DFT results

When zinc-blende SnC is calculated with PBEsol, the volume is 15.9 Å³/atom.
When trigonal Ta3Nb3C2N (P3) is calculated with PBEsol, the volume is 13.5 Å³/atom.
As measured, CsCl (Fm-3m) has a volume of 43.24 Å³/atom (diffraction). When B1 CsCl is calculated with PBE, the volume is 44.1 Å³/atom.
When rhombohedral CaHfO2F2 (R3m) is calculated with SevenNet-0 (machine-learned potential), the volume is 12.5 Å³/atom.
When cubic ordered MgSe0.75S0.25 (Pm-3m) is calculated with LDA, the volume is 19.5 Å³/atom.
We ran MACE-MPA-0 (machine-learned potential) on trigonal ordered Si0.5Ge0.25Sn0.25 (P3m1) and found that its volume is 24.5 Å³/atom.
We ran Stillinger-Weber (force field) on Cd2Zn2S3Te (P3m1) and found that its volume is 24.2 Å³/atom.
We ran MACE-MPA-0 (machine-learned potential) on monoclinic W6C5 (C2/m) and found that its volume is 11.2 Å³/atom.
When hexagonal Cd4Ca4As3PCl4 (P-6m2) is calculated with PBE, the volume is 28.9 Å³/atom.
When orthorhombic Sn2GeSiO8 (Imm2) is calculated with LDA, the volume is 10.0 Å³/atom.
We ran PET-MAD-S 1.6+D3(BJ) (machine-learned potential) on tetragonal Bi2NbVO8 (I-4m2) and found that its volume is 14.8 Å³/atom.
When rhombohedral Au9Cd3SnPb2 (R3) is calculated with PBEsol, the volume is 21.2 Å³/atom.